Calculated properties

Q: What does DFT-PBEsol give for Zr4P [Pm-3m]?
A: The mean atomic volume is 23.0 A^3/atom.

Task: estimate the HSE06@PBE result for Ga3AlN4 [P3m1, trigonal] (ε_[0001] = +0.8%, uniaxial).
Answer: calculated direct gap E_g,dir 3.504 eV
As measured, Ga3AlN4 (alloy, P63mc) has a band gap of 3.95 eV (film, 106 nm, 300 K, spectroscopic ellipsometry).

Q: What does HSEsol give for CdSnBi2 [Fm-3m] (at 3 GPa)?
A: The calculated electronic band gap is 0.00 eV.

Task: estimate the rigid-ion Morse (force field) result for Mg3NiO4 [Cmmm, orthorhombic].
Answer: bulk modulus K 174 GPa

Task: estimate the DFT-PBEsol result for NbSi [Amm2].
Answer: DOS within ~0.4 eV of E_F 0.438 states/eV per atom and energy relative to the Cmmm phase -19.96 meV atom⁻¹

Task: estimate the evGW0@r²SCAN result for BaCaAl4Se4Te4 [C222].
Answer: calculated electronic band gap 3.51 eV

Q: What does DFT-PBEsol give for ZrNiGe4 [P4/mmm, tetragonal] ((001) in-plane biaxial strain of +2%, no out-of-plane cell relaxation)?
A: The DOS within ~0.2 eV of E_F is 0.460 states/eV per atom, the strain energy per atom is 8.642 meV atom⁻¹ and the average in-plane stress (σ_xx + σ_yy)/2 (tensile > 0) is 4.146 GPa.

Q: What does DD-RSH-CAM give for H5NCl2 [Imm2] (+3.6% shear strain between [010] and [001])?
A: The calculated direct gap E_g,dir is 9.168 eV.

Q: What does PBEsol+DMFT give for BaRuAs [P4/nmm, tetragonal]?
A: The largest paramagnetic-state d-shell local moment at long times is 0.105 μ_B, the largest instantaneous d-shell moment m_inst is 1.474 μ_B and the quasiparticle mass enhancement factor m*/m_b is 1.077.

Task: estimate the hybrid DFT (HSE06) result for ζ′-Au5Sn ((0001) biaxial strain, ε = -3%).
Answer: calculated electronic band gap 0.00 eV
Experiment gives unstrained Au5Sn (R32) a band gap of 0 eV (a metal, no gap).

Q: What does GLLB-SC give for CdS [P63mc]?
A: The average electron effective mass is 0.17 m₀.
When CdS (phase not stated) is measured, the electron mass is 0.2 m_e (isotropic).

Task: estimate the HSE12s result for stannite Ag2ZnSiSe4 [I-42m] (-1.5% biaxial strain in the (001) plane).
Answer: calculated direct gap E_g,dir 1.675 eV